{"compound": "α-B", "system": "under 10 GPa pressure", "experiment": "B (phase not stated) at ambient pressure: band gap 1.55 eV (298 K)", "method": "PBEsol", "theoretical band gap [eV]": 1.09}
{"compound": "MgZnO2", "space_group": "P4/mmm", "system": "+4.5% shear strain between [001] and [100]", "experiment": "Mg0.5Zn0.5O (alloy): band gap 4.5 eV (film)", "method": "HSE06@PBE", "theoretical band gap [eV]": 3.47}
{"compound": "wurtzite HgSe", "experiment": "HgSe (F-43m): band gap 0.0 eV (zero-gap material)", "method": "B3LYP", "remark": "doubtful: the k-mesh, or the interpolation on it, may be too coarse", "theoretical band gap [eV]": 0.39}
{"compound": "trigonal InScN₂", "space_group": "#156", "method": "HSE06", "theoretical band gap [eV]": 2.53}
{"compound": "YRu3B2", "space_group": "P6/mmm", "experiment": "band gap 0 eV (a metal, no gap)", "method": "vdW-DF-cx", "theoretical band gap [eV]": 0.00}
{"compound": "w-BN", "experiment": "BN (phase not stated): band gap 6.4 eV (300 K, indirect)", "method": "PBE", "theoretical band gap [eV]": 5.18}
{"compound": "tetragonal Li₂CN₂", "space_group": "#139", "system": "-1.5% equibiaxial strain in (001)", "method": "HSE06", "theoretical band gap [eV]": 4.98}
{"compound": "MoPt", "space_group": "Pmma", "system": "+0.75% biaxial strain in the (010) plane", "method": "LDA", "theoretical band gap [eV]": 0.00}